As measured, unstrained Cu2O (Pn-3m) has a volume of 12.97 Å³/atom (diffraction). PET-OMAD-S+D3(BJ) (machine-learned potential) gives Cu2O (Pn-3m) (+2% biaxial strain in the (110) plane) a cell volume per atom of 12 Å^3/atom.

SevenNet-0 (machine-learned potential) predicts that rhombohedral Pb₅Se₄Te (R3̄m) (+1% (0001) biaxial strain) (remark: without LO-TO splitting) has a maximum zone-center phonon frequency (no LO-TO splitting) of 135 1/cm.